{"formula": "Rb2OsRe2O12", "sg": "I41/a", "xc": "DFT (r2SCAN)", "remark": "without LO-TO splitting", "highest-frequency Γ mode without LO–TO splitting [1/cm]": 1024}
{"formula": "K4BeP2", "sg": "R-3m", "xc": "r2SCAN+rVV10", "remark": "without LO-TO splitting", "highest-frequency Γ mode without LO–TO splitting [1/cm]": 878}
{"formula": "AsCu2PS2", "sg": "C2221", "xc": "DFT (r2SCAN)", "remark": "without LO-TO splitting", "highest-frequency Γ mode without LO–TO splitting [1/cm]": 426}
{"formula": "MoNaNbO6", "sg": "Cm", "xc": "DFT (r2SCAN)", "remark": "without LO-TO splitting", "highest-frequency Γ mode without LO–TO splitting [1/cm]": 959}
{"formula": "ferrielectric copper indium phosphorus sulfide", "xc": "r2SCAN+rVV10", "remark": "without LO-TO splitting", "highest-frequency Γ mode without LO–TO splitting [1/cm]": 581}
{"formula": "ClNa3S", "sg": "R3c", "xc": "r2SCAN+rVV10", "remark": "without LO-TO splitting", "highest-frequency Γ mode without LO–TO splitting [1/cm]": 277}
{"formula": "rhombohedral copper scandium oxide", "xc": "DFT (r2SCAN)", "remark": "without LO-TO splitting", "highest-frequency Γ mode without LO–TO splitting [1/cm]": 700}
{"formula": "rhombohedral CsGeCl3", "sg": "R3m", "xc": "r2SCAN+rVV10", "remark": "without LO-TO splitting", "highest-frequency Γ mode without LO–TO splitting [1/cm]": 228, "experiment": "highest zone-centre phonon 237 cm⁻¹ (powder, unpolarised Raman)"}
{"formula": "NaVO3", "sg": "R-3", "xc": "DFT-PBEsol", "remark": "without LO-TO splitting", "highest-frequency Γ mode without LO–TO splitting [1/cm]": 827}
{"formula": "sodium aluminum hexafluoride", "sg": "Fm-3m", "xc": "r2SCAN+rVV10", "remark": "without LO-TO splitting", "highest-frequency Γ mode without LO–TO splitting [1/cm]": 646, "experiment": "Na3AlF6 (P21/c): highest zone-centre phonon 608 cm⁻¹ (powder, 295 K, ATR infrared)"}
{"formula": "gallium monoselenide", "sg": "C2/m", "xc": "r2SCAN+rVV10", "remark": "without LO-TO splitting", "highest-frequency Γ mode without LO–TO splitting [1/cm]": 309, "experiment": "GaSe (ε, P-6m2): highest zone-centre phonon 308 cm⁻¹ (298 K, A1' mode, Raman)"}
{"formula": "sodium lanthanum oxide", "sg": "I41/amd", "xc": "DFT (r2SCAN)", "remark": "without LO-TO splitting", "highest-frequency Γ mode without LO–TO splitting [1/cm]": 373}
{"formula": "AuKTe", "sg": "Pmma", "xc": "r2SCAN+rVV10", "remark": "without LO-TO splitting", "highest-frequency Γ mode without LO–TO splitting [1/cm]": 194}
{"formula": "Mg9Se8I2", "sg": "P-3m1", "xc": "r2SCAN+rVV10", "remark": "without LO-TO splitting", "highest-frequency Γ mode without LO–TO splitting [1/cm]": 373}
{"formula": "Cs3GaWO6", "sg": "P1", "xc": "DFT (r2SCAN)", "remark": "without LO-TO splitting", "highest-frequency Γ mode without LO–TO splitting [1/cm]": 931}
{"formula": "HgKTe3Y", "sg": "Cmcm", "xc": "r2SCAN+rVV10", "remark": "without LO-TO splitting", "highest-frequency Γ mode without LO–TO splitting [1/cm]": 176}